First-principles data

Task: estimate the r2SCAN meta-GGA result for Ni<sub>3</sub>Fe [#59] (under biaxial strain of -3% in the (001) plane, other dimensions fixed).
Answer: density of states within about 0.2 eV of the Fermi level 0.631 states/eV per atom, spin polarisation near the Fermi level -60.35 % and largest spin moment on one atom 2.979 μB
Experimentally, unstrained Ni3Fe (Cu3Au type (L1_2), Pm-3m) has an ordered moment of 2.97 μB (for Fe, 298 K, neutron diffraction and magnetization).

Task: estimate the DFT (PBEsol) result for Ni<sub>9</sub>ZnGa<sub>2</sub> [#123].
Answer: density of states within about 0.4 eV of the Fermi level 1.103 states/eV per atom, spin polarisation near the Fermi level -30.07 % and largest spin moment on one atom 0.395 μB

Task: estimate the SevenNet-0 (machine-learned potential) result for Cu<sub>3</sub>N [#221] (+3.6% shear, axes [001] and [110]).
Answer: energy relative to the unstrained cell 1.033 meV/atom and shear stress 0.663 GPa

Task: estimate the SevenNet-l3i5 (machine-learned potential) result for Nb<sub>2</sub>VC [#194].
Answer: lowest optical phonon at the zone centre (negative if imaginary) 42.43 cm⁻¹

Q: What does PET-OMat-S (machine-learned potential) give for MnFe<sub>3</sub> [#123]?
A: The volume is 11.2 Å³/atom.

Q: What does r²SCAN+rVV10 give for TiNi<sub>4</sub>Pt [#216] (pressurized to 10 GPa)?
A: The calculated band gap is 0.00 eV.

Q: What does SevenNet-l3i5 (machine-learned potential) give for LiNi<sub>3</sub>C [#221]?
A: The lowest optical phonon at the zone centre (negative if imaginary) is 78.85 cm⁻¹.

Q: What does HSE06 hybrid DFT give for InGa<sub>2</sub>Al<sub>2</sub>P<sub>5</sub> [#44]?
A: The volume is 21.5 Å³/atom.

Q: What does r2SCAN meta-GGA give for UCuSn [P63/mmc] (+2% biaxial strain in the (0001) plane)?
A: The calculated band gap is 0.00 eV.
Measurements on unstrained UCuSn (CaIn2 type, P63/mmc) find a band gap of 0 eV (a metal, no gap).

Q: What does HSE12+SOC give for Au2Cu3NiBi2 [Amm2]?
A: The calculated band gap is 0.00 eV.

Q: What does HSE06 hybrid DFT give for Y<sub>2</sub>CoAuO<sub>6</sub> [#148] (remark: doubtful)?
A: The largest spin moment on one atom is 0.798 μB.

Task: estimate the DFT (PBEsol) result for Ta<sub>4</sub>Mo<sub>3</sub> [#139].
Answer: formation energy -0.17 eV/atom

Q: What does DFT (PBEsol) give for H8NC3Cl [P21/c] (+2.4% uniaxial strain along [010])?
A: The volume is 9.4 Å³/atom.
Experimentally, unstrained H8NC3Cl (P21/c) has a volume of 9.43 Å³/atom (293 K, diffraction).

Q: What does SG4 give for KVN2 [Fd-3m]?
A: The mean electron effective mass is 0.21 m_e.

Task: estimate the BLYP result for Ni7Pd2 [P-62m].
Answer: net magnetic moment 0.59 μB/atom

Task: estimate the HSE06+D3 result for CBr<sub>3</sub>F<sub>3</sub>Ge [#12] (pressurized to 1 GPa).
Answer: calculated smallest direct gap 4.776 eV and hole mass (harmonic mean over directions) 1.780 m_e

Q: What does r2SCAN meta-GGA give for Ba<sub>3</sub>WO<sub>6</sub> [#225] (pressurized to 5 GPa)?
A: The volume is 16.7 Å³/atom.

Q: What does MS0 give for Li<sub>3</sub>PO<sub>4</sub> [#215]?
A: The median energy of the optical transitions is 13.93 eV.

Q: What does r2SCAN meta-GGA give for Au<sub>2</sub>Cu [#65]?
A: The formation energy is -0.03 eV/atom.

Q: What does PBEsol+DMFT give for HfRhP [#62] (under biaxial strain of -1.5% in the (001) plane)?
A: The largest lasting moment of a d shell in the paramagnet is 0.023 μB, the largest instantaneous moment of a d shell is 1.189 μB and the mass enhancement of the quasiparticles is 1.042.

Q: What does HSE06 hybrid DFT give for HfSnZnN [Cmcm] (remark: doubtful: it includes the strain energy of another functional's geometry)?
A: The formation energy is -0.23 eV/atom.

Q: What does LAK give for Rb2AgBr7 [I4/mmm]?
A: The calculated smallest direct gap is 0.672 eV.

Q: What does MACE-MPA-0+D3(BJ) (machine-learned potential) give for HfZr<sub>2</sub>S<sub>6</sub> [#162] (in the HfTi<sub>2</sub>S<sub>6</sub> lattice)?
A: The elastic constant C44 is 1.36 GPa and the Poisson's ratio (Hill average) is 0.365.

Task: estimate the rMS-RPBEl result for YNi<sub>2</sub>P<sub>2</sub> [#129].
Answer: formation energy -0.99 eV/atom